DFT results

- Ag2Bi2O3S [No. 44], on the lattice of Na2Bi2SO3: PBE+D3(BJ) theoretical band gap 0.7 eV
- Co5O8 [No. 216]: DFT (PBEsol) theoretical band gap 0.0 eV
- sodium lanthanum titanate [No. 123], on the lattice of NaLaZr2O6: DFT (PBE) theoretical band gap 1.5 eV
- Ge3N8Si3 [No. 5], -3% biaxial strain in the (100) plane, other dimensions held: HSE06@PBE theoretical band gap 5.0 eV
- cubic BaTiO3 [Pm-3m], -3% biaxial strain in the (001) plane: GW (G0W0 from PBE) theoretical band gap 3.1 eV; vs experiment: unstrained BaTiO3 (Pm-3m): band gap = 3.41 eV (thermal gap from high-temperature equilibrium conductivity (above 600 C), conductivity minimum vs PO2)
- hafnium titanate [No. 26], +1.5% biaxial strain in the (100) plane, other dimensions held: DFT (r2SCAN) theoretical band gap 3.1 eV; vs experiment: HfTiO4 (orthorhombic, Pbcn): optical gap = 3.42 eV (nanostructure, nanocrystalline sputtered film, allowed indirect transition, optical transmission)
- CrF7K3 [No. 127], spins ferromagnetic: DFT (PBE) (remark: doubtful: the gap is so narrow that the bands may be crossed or inverted) theoretical band gap 0.1 eV
- KTlI2 [P-3m1]: DFT (r2SCAN) theoretical band gap 3.4 eV
- GeRu4Si3 [No. 146]: r2SCAN0 (remark: doubtful: the step to a band edge, which was taken from another method's bands, may not hold here) theoretical band gap 1.4 eV
- Ba2FeTaO6 [P4/mmm], +3% biaxial strain in the (001) plane: DFT (PBEsol) (remark: not the ground state) theoretical band gap 0.0 eV
- CdP2 [P21/c]: DFT (PBE) theoretical band gap 0.5 eV; vs experiment: CdP2 (P43212): band gap = 2.02 eV (single crystal, 293 K)
- LaNaO6Zr2 [No. 44]: DFT (PBE) theoretical band gap 3.8 eV
- HfZrIrP [Pm], on the lattice of HfZrCoP: TPSS theoretical band gap 0.0 eV
- beryllium hydride [No. 152]: DFT (PBEsol) theoretical band gap 5.1 eV
- Se2SrZn [No. 156], at 0.5 GPa: DFT (LDA) theoretical band gap 0.8 eV
- SSeSn [No. 160], +1.6% uniaxial strain along [1-100]: PBE0@PBE theoretical band gap 1.8 eV; vs experiment: SSeSn (alloy, P-3m1): band gap = 1.59 eV (nanostructure, diffuse reflectance)
- As7Ga8P [No. 156], -1.6% biaxial strain in the (0001) plane: HSE06@PBE theoretical band gap 1.5 eV
- B8FeMn [No. 10]: DFT (PBEsol) theoretical band gap 0.0 eV
- Al2GaIn3Se6, two-dimensional crystal: HSE06@PBE theoretical band gap 2.6 eV
- Cd2PbS3 [No. 9], -3.6% uniaxial strain along [010]: HSE06@PBE theoretical band gap 2.5 eV
- CaMoO6SrZr [No. 47]: DFT (LDA) theoretical band gap 0.0 eV
- Na6S4Zn [No. 186]: DFT (PBEsol) theoretical band gap 2.1 eV; vs experiment: band gap = 3.47 eV (diffuse reflectance)
- B1 lithium bromide, at 1 GPa: GW (G0W0 from PBE) theoretical band gap 7.3 eV; vs experiment: LiBr (NaCl structure, Fm-3m) at ambient pressure: band gap = 7.95 eV
- TaZrC [P3m1]: optB88-vdW theoretical band gap 0.0 eV